First-principles data

| crystal | space group | system | experimental value | theory | remark | linear thermal expansivity along c at room temperature [×10⁻⁶ K⁻¹] |
|---|---|---|---|---|---|---|
| 3R-silver aluminum oxide | - | - | - | DFT-r2SCAN | doubtful: the k-mesh, or the interpolation on it, may be too coarse | 3.678 |
| tellurium (Te) | #152 | P = 1 GPa | Te (P3221) at ambient pressure: linear thermal expansion coefficient -2.28 10⁻⁶/K (along c, 293 K, selected value from a critical compilation) | DFT-r2SCAN | doubtful: two programs disagree under PBEsol | -1.114 |